Calculated properties

orthorhombic PbSi3C2Ge2 [Cmm2, No. 35]; GFN1-xTB (tight binding); density of states within about 0.2 eV of the Fermi level 0.246 states/eV per atom
cubic Co3Fe [Pm-3m, No. 221], on the lattice of Pt3Fe; PBEsol; mean distance to the nearest neighbour 2.726 Å; mean distance from the Co site to its 12 nearest neighbours 2.726 Å
ThTi2O6 [C2/m]; r2SCAN; lattice constant a 9.851 Å; lattice constant b 3.822 Å; lattice constant c 7.050 Å; density 6.066 g/cm³; mean distance to the nearest neighbour 1.937 Å; β of the conventional cell 119.1 °; vs experiment: a = 9.814, b = 3.823, c = 7.031 Å (brannerite (monoclinic), powder, diffraction, on the paper's own axes), density 6.13 g/cm³ (synthetic, calcined hydroxides, X-ray diffraction)
GaB5N4P2 [Amm2]; PBE+D3(BJ) (remark: doubtful); hole mass (harmonic mean over directions) 0.490 m_e
fluorite titania [Fm-3m, No. 225]; PBE; shear modulus (Hill average) 82.29 GPa; Young's modulus (Hill average) 222.3 GPa; elastic constant C12 76.08 GPa; elastic constant C44 28.67 GPa; Poisson's ratio (Hill average) 0.350; vs experiment: TiO2 (rutile, P42/mnm): Poisson's ratio 0.29 (isotropic polycrystalline average); TiO2 (tetragonal): shear modulus 113 GPa (293 K, polycrystal average from single-crystal data), Young's modulus 280 GPa
tetragonal PbAl2HfO6 [P4/mmm, No. 123]; HSE06@PBE; computed band gap 3.50 eV
rhombohedral SrAu4CTe [R3m, No. 160]; AM05; density of states within about 0.2 eV of the Fermi level 0.536 states/eV per atom
orthorhombic CdMg3Sn2O8 [Imm2, No. 44], +2.25% shear strain between [010] and [100]; PBEsol (remark: doubtful); hole mass (harmonic mean over directions) 2.331 m_e
orthorhombic ZrTaNbN3 [Imm2, No. 44]; PBE; formation energy -1.22 eV/atom
Mn3IrAl3Sn [P-6m2]; MACE-MPA-0 (machine-learned potential); bulk modulus 102 GPa
trigonal GeSi3 [P3m1, No. 156], -3% biaxial strain in the (0001) plane; PBE; strain normal to the (0001) plane 1.037 %
trigonal MnFePtNi9 [P3m1, No. 156]; PBE; net magnetic moment 1.01 μB/atom
spinel magnesium indate [Fd-3m, No. 227]; rVV10; formation energy -2.03 eV/atom
orthorhombic Ti2ZrMoSi4 [Pmm2, No. 25]; PBEsol; computed band gap 0.00 eV
TiHf2C2N [I4mm], -4.5% uniaxial strain along [110], other dimensions held; PBEsol; mean distance to the nearest neighbour 2.137 Å; shortest distance from N to its first shell of neighbours 2.137 Å; longest distance from N to its first shell of neighbours 2.330 Å
rhombohedral PdBrI [R3m, No. 160]; PBE (remark: doubtful: it includes the strain energy of another functional's geometry); formation energy -0.23 eV/atom
trigonal Mg3Li2Au [P-3m1, No. 164], +1.5% biaxial strain in the (10-10) plane; PBEsol; lattice constant c 5.820 Å; density 4.299 g/cm³; mean distance to the nearest neighbour 2.798 Å; shortest distance from Li to its first shell of neighbours 2.770 Å; longest distance from Li to its first shell of neighbours 3.458 Å; strain normal to the (10-10) plane -0.707 %
monoclinic Ba2Sb2O5 [P2_1/c, No. 14]; MS2 (remark: doubtful); hole mass (harmonic mean over directions) 1.239 m_e
rhombohedral Sr4PtO6 [R-3c, No. 167], -1% uniaxial strain along [1-100]; SevenNet-0 (machine-learned potential); energy relative to the unstrained cell 0.492 meV/atom; uniaxial stress, positive in tension -1.048 GPa
LiAuS [P63/mmc]; PET-MAD-S 1.6 (machine-learned potential); volume 18.2 Å³/atom; vs experiment: LiAuS (Fddd): volume 18.69 Å³/atom (153 K, diffraction)
monoclinic zirconium(IV) sulfide [P2_1/c, No. 14]; PBEsol; mean distance from the S site to its first shell of neighbours 2.596 Å
Ni5Ga3 [Cmmm]; TPSS; density of states within about 0.2 eV of the Fermi level 0.469 states/eV per atom
AgCuN [P63/mmc]; PBEsol; density of states within about 0.2 eV of the Fermi level 0.614 states/eV per atom
TiMoTe4, two-dimensional (2D) nanosheet; PBEsol (remark: doubtful: it includes the strain energy of another functional's geometry); formation energy -0.33 eV/atom